When a (10-12)-oriented Y<sub>2</sub>Ni<sub>3</sub>Ga surface (space group P6<sub>3</sub>/mmc, No. 194) is calculated with RPBE, the adsorption energy of atomic nitrogen at the GGA-RPBE level is -0.61 eV.

When Ti<sub>10</sub>O<sub>19</sub> (space group C2/m, No. 12) is calculated with DFT (r2SCAN) (remark: the magnetic order is undecided), the largest atomic magnetic moment is 0.32 μ_B, the magnetization is 0.04 T, the magnitude of the spin polarization at the Fermi level is 14 % and the FM stabilisation energy against the most favourable competing order is 0.0 meV per magnetic atom.

When a (101)-oriented Ba<sub>2</sub>PdPb surface (space group P2<sub>1</sub>/m, No. 11) is calculated with DFT (PBEsol), the work function is 2.48 eV.

When B<sub>2</sub>AsP (space group Pca2<sub>1</sub>, No. 29) is calculated with the study of doping limits (r²SCAN, against HSE06's band edges), the n-type doping limit below the CBM is -0.08 eV and the E<sub>pin</sub>(p-type) − E<sub>VBM</sub> is -1.03 eV.

We ran DFT (r2SCAN) on Al<sub>4</sub>As<sub>6</sub>O<sub>21</sub> (space group P-62c, No. 190) and found that its crystallographic density D<sub>x</sub> is 3.03 g/cc, its E<sub>compound</sub> − E<sub>competing</sub> phases is 81 meV/atom and its cohesive energy E<sub>c</sub> is 4.82 eV per atom.

When alpha-tricalcium dinitride is calculated with DFT (r2SCAN), the formation energy per atom is -0.96 eV per atom. Experimentally, it has a formation enthalpy of -431 kJ/mol (298 K, Barin thermochemical tables).

We ran DFT (r2SCAN) on Ba<sub>2</sub>Al<sub>3</sub>O<sub>6</sub> (space group I-43m, No. 217) and found that its modulus of rigidity is 41 GPa and its elastic modulus is 98 GPa.

When GeSi7 (space group P63mc) is calculated with DFT (r2SCAN), the formation energy per atom is 0.02 eV per atom.

When Tl<sub>15</sub>Sr<sub>16</sub>AuBr<sub>32</sub>Cl<sub>16</sub> (space group P1, No. 1) is calculated with r²SCAN+rVV10, the crystallographic density D<sub>x</sub> is 4.90 g/cc and the cohesive energy E<sub>c</sub> is 3.65 eV per atom.

We ran DFT (r2SCAN) on CsKPbTiO4 (space group R3) and found that its K<sub>0</sub> is 32 GPa.

We ran r²SCAN+rVV10 on Ca<sub>2</sub>CuAsTe (space group P6<sub>3</sub>/mmc, No. 194) and found that its crystallographic density D<sub>x</sub> is 4.78 g/cc, its E<sub>compound</sub> − E<sub>competing</sub> phases is 29 meV/atom and its cohesive energy E<sub>c</sub> is 4.14 eV per atom.

We ran DFT (r2SCAN) on L12 yttrium trialuminide (space group Pm-3m, No. 221) and found that its V/N is 19.1 Å^3/atom.

We ran DFT (r2SCAN) on a (0001)-oriented Ba<sub>5</sub>Bi<sub>3</sub> surface (space group P6<sub>3</sub>/mcm, No. 193) (remark: on (0001), next to Ba) and found that its energy barrier for CH<sub>4</sub> dissociation from the molecularly adsorbed state (r²SCAN) is 0.99 eV, its DFT-r2SCAN reaction barrier for CH<sub>4</sub> dissociation starting from the free molecule and clean surface is 0.86 eV and its r2SCAN transition-state energy for CH<sub>4</sub> dissociation is 0.86 eV.

When ThMnAsN (space group P4/nmm) is calculated with DFT (r2SCAN), the formation energy per atom is -1.44 eV per atom.

When CoVO<sub>4</sub> (space group Cmcm, No. 63) is calculated with r²SCAN+U, the crystallographic density D<sub>x</sub> is 4.52 g/cc and the E<sub>compound</sub> − E<sub>competing</sub> phases is 39 meV/atom.

We ran r²SCAN+U on CrTiTaO<sub>6</sub> (space group Cmm2, No. 35) and found that its crystallographic density D<sub>x</sub> is 6.48 g/cc and its E<sub>compound</sub> − E<sub>competing</sub> phases is 13 meV/atom.